Calculations on Co2AgPd in P-6m2 (-0.8% uniaxial strain along [1-100]) with MACE-MPA-0 (machine-learned potential) yield a volume of 14 Å³ per atom. With GFN1-xTB (tight binding), we obtain for GaAlAs2 in P3m1 (-2% biaxial strain in the (0001) plane) (remark: without LO-TO splitting) a highest zone-center phonon of 345 cm⁻¹. Calculations on GeSi₃O₈ in C2 (under biaxial strain of +1.6% in the (001) plane) with DFT-LDA yield a longest distance from Si to its first shell of neighbours of 1.619 Å and a strain normal to the (001) plane of 0.309 %. With optB88-vdW, we obtain for Pb₂SSe in R3̄m a volume of 29 Å³ per atom. With DFT (PBEsol), we obtain for CdMgSe₂ in Cm a volume of 27 Å³ per atom. Calculations on AuCu3-type ScGa₃ with PET-OMAD-S (machine-learned potential) yield a lowest optical phonon at the zone centre (negative if imaginary) of 123.8 cm⁻¹. Calculations on TaW₇N₈ in Fmm2 with DFT-LDA yield a volume of 10 Å³ per atom. Calculations on Pt4SiGe3 in Pm with DFT (PBEsol) yield a density of 13.43 g/cm³, a mean distance to the nearest neighbour of 2.464 Å, a lattice constant a of 5.705 Å, a lattice constant b of 3.681 Å, a lattice constant c of 6.040 Å and a β of the conventional cell of 90.17 °. Calculations on Sc₂BN₃ in P4/mmm with PET-MAD-S 1.6 (machine-learned potential) yield a volume of 10 Å³ per atom. With GFN1-xTB (tight binding), we obtain for rutile TiO₂ a volume of 9 Å³ per atom. When it is measured, the volume is 10.40 Å³/atom (diffraction). Calculations on GeSi₅ in C2/m (ε_[010] = +1%, uniaxial) with Tersoff (force field) yield a volume of 21 Å³ per atom. With DFT (PBE), we obtain for VS in R3̄m a magnetic moment of 0.0 μB per atom. With DFT (PBEsol), we obtain for Fe2RuGa in Fm-3m a density of states within about 0.2 eV of the Fermi level of 1.073 states/eV per atom, a mean Fermi velocity of 2.221 10⁵ m/s, a spin polarisation near the Fermi level of -38.69 % and a largest spin moment on one atom of 2.153 μB. Calculations on GeGa₂Te₄ in I4̄m2 with RPBE yield a theoretical band gap of 0.0 eV. Calculations on Hf₃Zr₂N₅ in R3̄m (ε_[11̄00] = +1%, uniaxial) with DFT (PBEsol) yield a density of states within about 0.2 eV of the Fermi level of 0.323 states/eV per atom, an energy relative to the unstrained cell of 1.243 meV/atom and a uniaxial stress, positive in tension of 3.562 GPa. Calculations on CuIn3 in P4/mmm with DFT (PBE) yield a formation energy of 0.1 eV per atom. With vdW-DF-C09, we obtain for Cs2TlMnF6 in Fm-3m a magnetic moment of 0.4 μB per atom. Calculations on GeScSbTe₄ in R3m with rev-vdW-DF2 yield a lattice constant a of 4.186 Å, a lattice constant c of 41.46 Å, a density of 5.935 g/cm³, a mean distance to the nearest neighbour of 2.913 Å, a shortest distance from Te to its first shell of neighbours of 2.836 Å and a longest distance from Te to its first shell of neighbours of 3.293 Å. Calculations on Al₂PSb in R3m (at 6 gigapascals) with DFT (PBEsol) yield a volume of 23 Å³ per atom. Calculations on Hf₂Zr₃Ga in P6̄m2 with DFT (PBEsol) yield a formation energy of -0.1 eV per atom. With PW91, we obtain for CuCd₂ZnO₄ in Amm2 a largest spin moment on one atom of 0.574 μB. Calculations on LaBiAl₂O₆ in I4̄2m with DFT-LDA (remark: doubtful) yield a hole mass (harmonic mean over directions) of 1.343 m_e. Calculations on Hf4S4SeTe3 in R3m with PET-MAD-S 1.6 (machine-learned potential) yield a shear modulus (Hill average) of 24.24 GPa, a Young's modulus (Hill average) of 60.48 GPa, an elastic constant C11 of 79.30 GPa, an elastic constant C12 of 25.04 GPa, an elastic constant C13 of 20.09 GPa and an elastic constant C33 of 71.23 GPa. With PET-OMat-S (machine-learned potential), we obtain for HgMnAl4Se8 in F-43m (remark: not the ground state) a volume of 23 Å³ per atom. Calculations on GeSiO₄ in C2 (-3% biaxial strain in (001), no Poisson relaxation) with rigid-ion Morse (force field) yield an energy relative to the unstrained cell of 8.505 meV/atom and a mean in-plane stress, positive in tension of -1.952 GPa. With MACE-MPA-0 (machine-learned potential), we obtain for In₄YAs₃N₈ in P3m1 a formation energy of 0.2 eV per atom. Calculations on KMgYN₂ in P4̄m2 (at 1 gigapascals) with DFT (PBEsol) yield a change in volume of -2.550 %. With revPBE, we obtain for NaCl-type AgI a volume of 31 Å³ per atom. Measurements on AgI (P6mm) find a volume of 34.45 Å³/atom (diffraction). Calculations on YAs₃O₈ in Cm with DFT (PBEsol) yield a mean distance from the Y site to its 9 nearest neighbours of 2.425 Å. Calculations on WNbAlN₃ in P6̄2c with DFT (PBE) yield a volume of 11 Å³ per atom. Calculations on ZrHfC₂ in R3̄m (at the lattice parameters of ZrTaC₂) with DFT (PBEsol) yield a density of states within about 0.2 eV of the Fermi level of 0.145 states/eV per atom. Calculations on LiAsBr₄ in R3̄m with PBE+D3(BJ) (remark: without LO-TO splitting) yield a highest zone-center phonon of 244 cm⁻¹.